Simulation summary

orthorhombic BeSiN2, carriers: holes; HSE06 with spin-orbit coupling where it matters, averaged at 300 K; average effective mass of holes with the HSE06 hybrid functional: 1.42 m₀
polar orthorhombic ZrO2; HSEsol; calculated minimum direct band gap: 5.68 eV; bandgap calculated with spin–orbit coupling (SOC): 5.51 eV; density: 6.17 g cm⁻³; energy above the convex hull of competing phases: 16 meV atom⁻¹; vs lab value: ZrO2 (monoclinic, P21/c): smallest direct gap = 5.3 eV (electron energy loss spectroscopy); ZrO2 (phase not stated): band gap = 6.0 eV (298 K), density = 5.8 g/cm³ (ceramic, 298 K)
LaGeS3 (#14); HSE06 with spin-orbit coupling where it matters, at 300 K; HSE06 hole DOS mass: 1.12 m₀
intermetallic LuAgPb (#189); DFT-r2SCAN; calculated bandgap: 0.00 eV
FeCo3B4 (iron cobalt boride) (#6), double counting: fixed, kelvin: 600; r²SCAN+DMFT at 600 K with a fixed double counting; share of the density of states projected onto magnetic ions at the poorer gap edge in dynamical mean-field theory (0 if there is no gap or a wide band sets it): 0.00 %
Rb2PdSe2 (rubidium palladium selenide) (#71); DFT-r2SCAN; density: 4.88 g cm⁻³; energy above the convex hull of competing phases: -42 meV atom⁻¹; cohesive energy: 3.18 eV/atom
CoAl2O4 (cobalt aluminum oxide) (#227); r²SCAN+rVV10; largest local moment: 2.43 μB; saturation magnetization: 0.00 T; energy by which FM order is favored over the best competing order: -18 meV per magnetic atom; vs lab value: ordered moment = 1.9 μB (spinel, for Co, 3 K, neutron powder diffraction)
NaTaN2 (sodium tantalum nitride) (#122), (102) surface plane; DFT-r2SCAN; specific surface energy: 2.00 J/m²
intermetallic Cu4Zn3Ga2 (#123); r²SCAN+rVV10; bulk elastic modulus: 124 GPa
Ni2RhB (nickel rhodium boride) (#63); DFT-r2SCAN; enthalpy of formation: -0.22 eV/atom
intermetallic ErPd3Zn2 (#164); DFT-r2SCAN; density: 10.65 g cm⁻³; energy above the convex hull of competing phases: 47 meV atom⁻¹; electronic density of states at the Fermi level N(EF): 0.38 per eV per atom
chalcopyrite CuAlS2; HSE06+D3; magnetic moment: 0.00 μB/atom